Computed values

At the HSE06 level, hexagonal AlZn3 (space group P-6m2) shows a cell volume per atom of 16 Å³ per atom. At the PET-OMAD-S (machine-learned potential) level, rhombohedral HgCd3SeTe3 (space group R3m) shows a cell volume per atom of 33 Å³ per atom. At the PET-OMat-S (machine-learned potential) level, tetragonal CoHfSrAs2 (space group I-4m2) shows a cell volume per atom of 22 Å³ per atom. Experiment gives LiSO3F (C2/m) a volume of 13.50 Å³/atom (diffraction). According to rVV10, LiSO3F (space group C2/m) has a cell volume per atom of 13 Å³ per atom. According to r2SCAN, tetragonal CrV7 (space group I4/mmm) (under biaxial strain of -1.5% in the (001) plane) has a cell volume per atom of 13 Å³ per atom. At the LDA level, tetragonal Rh2ScCa (space group P4/mmm) shows a cell volume per atom of 17 Å³ per atom. Measurements on PtSb2 (Pa-3) find a volume of 22.28 Å³/atom (diffraction). At the PBEsol level, PtSb2 (space group Pnnm) shows a cell volume per atom of 23 Å³ per atom. At the r2SCAN level, 2H delafossite CuYO2 (under biaxial strain of -0.8% in the (10-10) plane) shows a cell volume per atom of 15 Å³ per atom. According to PBEsol, V2Pd (space group P4/nmm) has a cell volume per atom of 14 Å³ per atom. At the r2SCAN+rVV10+SOC level, trigonal Au2Pt (space group P-3m1) shows a cell volume per atom of 16 Å³ per atom. At the MACE-MPA-0 (machine-learned potential) level, tetragonal InY2MgO (space group P4/mmm) shows a cell volume per atom of 23 Å³ per atom. Experimentally, unstrained Bi2O2Se (I4/mmm) has a volume of 18.49 Å³/atom (diffraction). According to HSE06, tetragonal Bi2O2Se (space group I4/mmm) (under biaxial strain of +2% in the (100) plane) has a cell volume per atom of 19 Å³ per atom. At the optB88-vdW level, monoclinic AlGaIn2P3Sb (space group Cm) shows a cell volume per atom of 26 Å³ per atom. According to r2SCAN+rVV10, orthorhombic Au5Fe (space group Cmmm) has a cell volume per atom of 17 Å³ per atom. According to MS-B86bl, tetragonal CuIrMg4 (space group I422) has a cell volume per atom of 18 Å³ per atom. At the r2SCAN level, MgPbCdCuTe4 (space group P2/m) shows a cell volume per atom of 29 Å³ per atom.